Benchmark for C6H4BO2Br (C2/c)

### Volume
| source | value | notes |
|---|---|---|
| experiment | 12.09 Å³/atom | 120 K, diffraction |
| HSE06+D3 | 12.2 Å³/atom | calculated |
| r2SCAN meta-GGA | 12.67 Å³/atom | calculated |
| r2SCAN+rVV10 | 11.46 Å³/atom | calculated |
| r2SCAN+D3(BJ) | 11.68 Å³/atom | calculated |
| PET-OMAD-S+D3(BJ) (machine-learned potential) | 11.27 Å³/atom | calculated |
| rVV10 | 11.57 Å³/atom | calculated |